- Mg₄SSe₂Te in Pm: PET-OMat-S+D3(BJ) (machine-learned potential) (remark: without LO-TO splitting) highest optical phonon frequency at Γ 348 1/cm
- hafnium zirconium niobium nitride (HfZr₂Nb₂N₅) in Cm, +1.5% [010] uniaxial strain: PET-MAD-S 1.6 (machine-learned potential) V/N 12 Å³ per atom
- silver oxide (Ag₂O₃) in Fdd2, uniaxial strain ∥ [001]: -1.5%, transverse dimensions constant: DFT (PBE) electron band mass 0.87 mₑ
- sodium lithium sulfide (Na₅LiS₆) in Amm2, 1 GPa: DFT (PBE) V/N 21 Å³ per atom
- Heusler TiFe₂Sn in Fm3̄m, (001) biaxial strain, ε = +1%: LAK V/N 14 Å³ per atom [lab value: unstrained TiFe2Sn (Fm-3m): volume = 14.01 Å³/atom (diffraction)]
- vacancy-ordered double perovskite Cs2PtCl6 in Fm-3m, +1% uniaxial strain along [111]: DFT (PBEsol) (remark: without LO-TO splitting) highest optical phonon frequency at Γ 334 1/cm [lab value: unstrained Cs2PtCl6 (Fm-3m): highest zone-centre phonon = 335 cm⁻¹ (powder, Raman)]
- wurtzite CdS: DFT (PBE) density 4.607 g/cm3, mean distance to the closest neighbouring atom 2.565 Å, a-axis length 4.197 Å, cell length c 6.828 Å, average nearest-neighbor distance at the 4-coordinate S site 2.567 Å [lab value: density = 4.9 g/cm³, a = 4.135, c = 6.712 Å (298 K, powder X-ray diffraction)]
- Si₃Ge₂Sn in P3m1, -1% [0001] uniaxial strain: DFT (PBE) calculated energy gap 0.0 eV
- NiCuIn₄ intermetallic in I422: PET-OMat-S (machine-learned potential) arithmetic mean of the Voigt and Reuss shear moduli 14.73 GPa, aggregate Young's modulus Y (VRH) 41.32 GPa, elastic modulus C11 100.6 GPa, elastic modulus C12 59.41 GPa, elastic modulus C13 59.74 GPa, elastic modulus C33 81.00 GPa
- gallium arsenide (GaAs) in I4mm, 1.5 GPa: rVV10 V/N 21 Å³ per atom [lab value: GaAs (F-43m) at ambient pressure: volume = 22.59 Å³/atom (diffraction)]
- barium zirconium titanium oxide (Ba₂ZrTiO₆) in Amm2: DFT (PBE) V/N 14 Å³ per atom
- hafnium rhodium germanide (HfRhGe) in P6̄2m, (0001) biaxial strain, ε = +1.5%: PET-OMAD-S (machine-learned potential) E_strained − E_unstrained 4.896 meV/atom, average in-plane normal stress (+ tensile, − compressive) 3.115 GPa